Calculated properties

Task: estimate the EAM (force field) result for Fe6PtNi (P4/mmm) (-0.5% uniaxial strain along [100]).
Answer: E_strain 0.197 meV/atom and applied uniaxial stress (σ > 0 for tension) -1.104 GPa

Task: estimate the LDA result for Ti5V3Si8 (Cmmm).
Answer: electronic DOS in a window of about ±0.4 eV centered on the Fermi energy 0.707 states/eV per atom

Task: estimate the PBE result for HfZr2NbO8 (I-4).
Answer: D_calc 7.080 g cm⁻³, nearest-neighbor distance averaged over all atoms 2.032 Å, a 5.102 Å, cell length c 10.49 Å and average distance from the Nb site to its 4 nearest neighbors 1.975 Å

Q: What does TPSS give for 1T-PdSe2 (P-3m1)?
A: The electronic DOS in a window of about ±0.2 eV centered on the Fermi energy is 0.414 states/eV per atom and the mean carrier speed at the Fermi energy is 5.203 10⁵ m/s.

Task: estimate the PBE+D3(BJ) result for ZrMo2O8 (P-3m1).
Answer: V/N 16.1 Å^3/atom
Measurements on ZrMo2O8 (C2/c) find a volume of 13.00 Å³/atom (diffraction).

Q: What does PBEsol give for Co4HfZrV4 (Cmmm)?
A: The electronic DOS in a window of about ±0.2 eV centered on the Fermi energy is 0.810 states/eV per atom.

Task: estimate the HSE06@PBE result for Al4P3As (Amm2) (-1% biaxial strain in the (001) plane).
Answer: calculated minimum direct band gap 2.174 eV

Task: estimate the HSE06@PBE result for Sn2CO6 (C222) (at 12 GPa).
Answer: calculated band-gap energy 3.14 eV

Q: What does SevenNet-l3i5 (machine-learned potential) give for Sc2CoZn4Pb4 (Pmm2)?
A: The heat of formation is -0.11 eV/atom.

Q: What does PBE give for BeCd2HgTe4 (Pm) (-0.75% biaxial strain in the (010) plane)?
A: The harmonic mean of the directional hole effective masses is 0.153 mₑ, the E_strain is 0.941 meV/atom and the average in-plane stress (σ_xx + σ_yy)/2 (tensile > 0) is -0.553 GPa.

Q: What does HSE06@PBE give for CuAu-ordered InGaP2 (P-4m2) (-0.75% uniaxial strain along [110])?
A: The calculated band-gap energy is 1.74 eV.
Experiment gives unstrained InGaP2 (phase not stated) a band gap of 1.8 eV.

Task: estimate the SevenNet-0 (machine-learned potential) result for PbTi2ZrO6 (P4/mmm).
Answer: lowest zone-centre optic mode frequency (negative when imaginary) -203.9 cm⁻¹